Computed values

According to PBEsol, BAl6P2As5 (Imm2) (+1% biaxial strain in the (001) plane) has a mean electron mass of 0.33 m_e.

At the LDA level, Ba4Ni (Pm-3m) shows a volume of 41 Å³/atom.

According to PBEsol, Fe3MnCo2Ni6 (Pm) has a density of 8.902 g/cm³, a mean distance to the nearest neighbour of 2.438 Å, a lattice constant a of 4.967 Å, a lattice constant b of 3.469 Å, a lattice constant c of 7.896 Å and a β of the conventional cell of 108.3 °.

At the MACE-MPA-0 (machine-learned potential) level, CaPbHfNbO6 (P4/nmm) (remark: without LO-TO splitting) shows a top optical phonon of 766 cm-1.

At the HISS level, HfZr3Co4Pt4In4 (P-43m) (spins up-up-down-down) shows a net moment of 0.0 μB/atom.

According to HSE06+D3, TiPt2S2Se4 (Cm) has a calculated smallest direct gap of 1.188 eV.

According to GW (G₀W₀@r2SCAN), a sheet of WMoS3Se (-2% uniaxial strain in its plane, at right angles to a shortest lattice vector) has a calculated band gap of 2.7 eV.

According to PET-MAD-S 1.6 (machine-learned potential), TaNb5C6 (R32) (-1.5% biaxial strain in the (0001) plane, other dimensions held) has an energy relative to the unstrained cell of 12.70 meV/atom and a mean in-plane stress, positive in tension of -10.89 GPa.

At the PBEsol level, Pd2Rh2Cu (Cmcm) (remark: without LO-TO splitting) shows a top optical phonon of 244 cm-1.

According to OFR2, ZrAuGa (P63/mmc) has a density of states within about 0.2 eV of the Fermi level of 0.718 states/eV per atom.

At the LDA level, NbCoSe2 (P-4m2) (+1.2% biaxial strain in the (001) plane) shows a density of states within about 0.2 eV of the Fermi level of 0.805 states/eV per atom, a mean Fermi velocity of 1.593 10⁵ m/s, a spin polarisation near the Fermi level of 2.34 %, a largest spin moment on one atom of 0.165 μB, an energy relative to the unstrained cell of 2.867 meV/atom and a mean in-plane stress, positive in tension of 1.935 GPa.

According to r2SCAN, Zr2MnZn (P4/mmm) (at 2.5 GPa) has a calculated band gap of 0.0 eV.

At the LAK level, Ti3Cu4 (I4/mmm) (+2.4% biaxial strain in the (001) plane) shows a density of states within about 0.2 eV of the Fermi level of 0.356 states/eV per atom, a spin polarisation near the Fermi level of -9.81 % and a largest spin moment on one atom of 0.368 μB. As measured, unstrained Ti3Cu4 (I4/mmm) has an ordered moment of 0.17 μB (single crystal, for Ti, 5 K, single-crystal neutron diffraction).

According to MACE-MPA-0 (machine-learned potential), Hf4NiPd7Al4 (P-43m) has a shear modulus (Hill average) of 5.57 GPa, a Young's modulus (Hill average) of 16.51 GPa, an elastic constant C11 of 148.3 GPa, an elastic constant C12 of 144.1 GPa, an elastic constant C44 of 10.44 GPa and a Poisson's ratio (Hill average) of 0.481.

At the r2SCAN+D3(BJ) level, C4H9PO4S (Pc) shows a hole mass (harmonic mean over directions) of 1.757 m_e.

According to PBEsol, Co5Cu3 (R-3m) (+1.5% biaxial strain in the (0001) plane) has a lattice constant a of 5.018 Å, a lattice constant c of 12.07 Å, a density of 9.185 g/cm³, a mean distance to the nearest neighbour of 2.479 Å, a shortest distance from Co to its first shell of neighbours of 2.479 Å and a longest distance from Co to its first shell of neighbours of 2.509 Å.